Formula; Symmetry; Case; Functional; Remark; Result; measured
In4Ga2ScAlN8; C2; -; r2SCAN+D3(BJ); -; energy relative to the composition-weighted average of In2GaAlN4 and In2GaScN4 in their I-4 forms 10.26 meV/atom; -
tantalum disulfide; R-3m; two-dimensional (2D) nanosheet, 2 layers thick; DFT (PBEsol); -; electron work function 5.2 eV; TaS2 (P63/mmc): work function 5.6 eV
BiSb5Se3Te6; Cm; neutral Te vacancy (VTe) (site 5 of 6), 45-site supercell, all Δμ = 0 relative to the elemental phases; DFT-LDA; -; ΔE_f 1.6 eV; -
MgCdZnO3; C2/m; -; HSE06@PBE; -; calculated VBM–CBM gap 2.5 eV; -
rutile vanadium dioxide; -; (001) face, film 7.0 angstroms in thickness; HSE06 hybrid DFT; doubtful; magnetization M 0.2 Bohr magnetons per atom; -
W2S3Se; Cm; -; PET-MAD-S 1.6+D3(BJ) (machine-learned potential); -; E_form -0.9 eV per atom; -
rock-salt titanium nitride; Fm-3m; (110) face, film 7.4 angstroms in thickness; DFT (PBEsol); -; "average distance from each atom to its closest neighbor 2.011 Å; separation of the film's two opposite outermost atomic planes 5.882 Å; shortest interatomic distance 1.966 Å"; -
Cu2Al3; P-3m1; neutral H interstitial, 30-atom cell, Al-rich; PET-MAD-S 1.6 (machine-learned potential); -; ΔE_f 0.9 eV; -
indium(I) iodide; Cmcm; two-dimensional (2D) nanosheet, 1L; DFT (PBEsol); -; valence band maximum below the vacuum level 4.9 eV; -
Mg2CdCuZn4O8; Pm; -; DFT-LDA; doubtful; "DOS near E_F (about ±0.4 eV) 0.208 states/eV per atom; spin polarization near E_F -50.28 %"; -
Ru2PAs; Pmc21; -; SevenNet-l3i5 (machine-learned potential); -; atomic volume 15 A^3/atom; -
Y2TaNbO8; P2; -; DFT (PBEsol); -; calculated VBM–CBM gap 3.6 eV; -
YScIn2N4; R-3m; Hf substituting for Sc, 1 in 4; r2SCAN meta-GGA; doubtful; substitutional energy 1.3 eV; -
RbRu2Ge2; Fddd; (010) face, film 10.6 angstroms in thickness; MACE-MPA-0 (machine-learned potential); -; surface energy per unit area 1.1 J m⁻²; -
LuScAlN3; Imm2; (010) face, film 6.8 angstroms in thickness; DFT-LDA; -; surface energy per unit area 1.3 J m⁻²; -
CaAl2Si2; P-3m1; -; DFT (PBEsol); -; DOS near E_F (about ±0.2 eV) 0.147 states/eV per atom; -